Calculated properties

LDA gives VBiS4 in P2/m (under uniaxial strain of +1.5% in the [010] direction) (remark: doubtful: the average over energy may be far from the value at the Fermi level itself, and can even change the other way) a mean density of states in a window of roughly ±0.2 eV centred on EF of 0.365 states/eV per atom.
LDA predicts that Hf2SrBaO6 in P4/mmm (under uniaxial strain of +2% in the [110] direction) (remark: doubtful: the cells may differ in a second way, such as a distortion that only some of them made, so their differences needn't come from the stated change) has an electron effective mass m* of 0.48 m_0.
GGA-PBE gives Ni6FeMn in P4/mmm a magnetic moment of 1.24 Bohr magnetons per atom.
GGA-PBE predicts that ReRh in P4/mmm (-1% uniaxial strain along [110]) has a calculated energy gap of 0.00 eV.
PBEsol+D3(BJ) gives CdZnSeTe in P3m1 ((11-20) biaxial strain, ε = +1%) (remark: doubtful: the gap is so narrow that the bands may be crossed or inverted) a calculated Eg (direct) of 0.135 eV.
Stillinger-Weber (force field) gives Zn2Cd2Se2TeS in P3m1 a mean atomic volume of 25.8 A^3/atom.
SevenNet-0 (machine-learned potential) gives Ga2Ni2N in P4/mmm a min. optical phonon freq. at Γ (imag. as negative) of -33.87 cm-1.
PET-OMat-S (machine-learned potential) predicts that Co2CuAl2 in R3m has a G_Hill of 55.88 GPa, a VRH Young's modulus of 146.3 GPa, a c11 of 191.1 GPa, a c12 of 100.8 GPa, a c13 of 80.14 GPa and a c33 of 247.8 GPa.
When unstrained ZnO (P63mc) is measured, the volume is 11.90 Å³/atom (293 K, diffraction). GGA-PBEsol predicts that wurtzite ZnO in P63mc (-1.5% uniaxial strain along [11-20]) has a mean atomic volume of 11.7 A^3/atom.
GGA-PBEsol predicts that Sn2Mn3V3 in Amm2 ((001) biaxial strain, ε = -1.6%) has a mean atomic volume of 13.9 A^3/atom.
When NiMn (Pm-3m) is measured, a = 2.97 Å (β, cubic, powder, precipitate isolated from aged Fe-Ni-Mn martensite, X-ray diffraction). GGA-PBE gives B2 NiMn in Pm-3m a unit-cell parameter a of 2.921 angstrom, a D_calc of 7.574 g/cc, an average nearest-neighbor distance ⟨dNN⟩ of 2.529 angstrom, a d_min(Mn–first shell) of 2.529 angstrom and a distance from manganese to the furthest atom in its first coordination sphere of 2.529 angstrom.
As measured, TaGe2 (P6222) has a volume of 15.79 Å³/atom (diffraction). GGA-PBE gives CrSi2-type tantalum digermanide a mean atomic volume of 16.5 A^3/atom.
GGA-PBE gives GaInSeTe in Fmmm a unit-cell parameter a of 6.633 angstrom, a b-axis lattice constant of 11.74 angstrom, a unit cell dimension c of 11.97 angstrom, a D_calc of 5.570 g/cc and an average nearest-neighbor distance ⟨dNN⟩ of 2.735 angstrom.
When Co2Nb (Fd-3m) at ambient pressure is measured, the volume is 12.95 Å³/atom (diffraction). MACE-MPA-0 (machine-learned potential) gives Co2Nb in P6422 (4.5 GPa) a mean atomic volume of 12.9 A^3/atom.
r2SCAN+rVV10 predicts that Hf2Nb3N5 in P-6m2 has a mean density of states in a window of roughly ±0.2 eV centred on EF of 0.333 states/eV per atom.
GGA-PBE gives AlGaInScO6 in R3 (+3% (0001) biaxial strain, out-of-plane dimension fixed) an average nearest-neighbor distance ⟨dNN⟩ of 2.002 angstrom, a d_min(Sc–first shell) of 2.140 angstrom and a distance from scandium to the furthest atom in its first coordination sphere of 2.199 angstrom.